DFT results

FeInMn2 in F-43m by MACE-MPA-0 (machine-learned potential) (remark: not the ground state) → average volume per atom 14.5 Å^3/atom
AlAsN2Zr4 in P-6m2 by GGA-PBEsol → average volume per atom 15.8 Å^3/atom
wurtzite GaN in P63mc by TM → average volume per atom 11.4 Å^3/atom; vs expt.: volume 11.52 Å³/atom (diffraction)
Al4AsBi2Sb in I-4 by GGA-PBEsol → average volume per atom 28.7 Å^3/atom
Al5Ni4Ti in P4/mmm by OFR2 → average volume per atom 12.5 Å^3/atom
Ti2In2N in R-3m by rev-vdW-DF2 → average volume per atom 16.7 Å^3/atom
wurtzite ZnO in P63mc, +0.8% biaxial strain in the (10-10) plane by PET-MAD-S 1.6 (machine-learned potential) → average volume per atom 11.9 Å^3/atom; vs expt.: unstrained ZnO (P63mc): volume 11.80 Å³/atom (diffraction)
Nb4Si4TaTi in P4/m, ε_biax = +0.5% in the (001) plane by HSE → average volume per atom 15.6 Å^3/atom
GeSc3Se2 in Immm, uniaxial strain ε = +1.5% along [100] by GGA-PBEsol → average volume per atom 20.0 Å^3/atom
ordered Mg0.2Cd0.8S in R3m by DFT-LDA → average volume per atom 23.9 Å^3/atom
CaPtTe in I41md by WC → average volume per atom 24.5 Å^3/atom
Cs2LiRhF6 in P-3m1 by DFT-LDA → average volume per atom 15.6 Å^3/atom
BaAu2GaGe in I-4m2, -0.75% biaxial strain in the (110) plane by mBEEF → average volume per atom 22.7 Å^3/atom
AgAlCdMnO4 in I-4 by PBEsol+U → average volume per atom 13.6 Å^3/atom
Br4KTl3 in Pm-3m by PET-OMAD-S (machine-learned potential) → average volume per atom 35.1 Å^3/atom
PtV4 in C2/m by HSE → average volume per atom 13.3 Å^3/atom
Pb2SSeTe2Zn2 in Pm by r²SCAN → average volume per atom 28.9 Å^3/atom
AsIn4PSb2 in Cm by DFT-LDA → average volume per atom 29.9 Å^3/atom
CoHgMg2Zn2 in C2/m by r²SCAN → average volume per atom 16.3 Å^3/atom
C4Mo2SiZr in P3m1 by HSE → average volume per atom 12.7 Å^3/atom
CaHfO3 in Imma by PET-MAD-S 1.6 (machine-learned potential) → average volume per atom 12.8 Å^3/atom
Cd2Hg2SSe2Te in Amm2 by r²SCAN → average volume per atom 29.8 Å^3/atom
Nb2Pt in I4/mcm, ε_biax = +0.8% in the (001) plane by r²SCAN → average volume per atom 17.9 Å^3/atom
AgPd2W in P4/mmm by PET-MAD-S 1.6 (machine-learned potential) → average volume per atom 15.6 Å^3/atom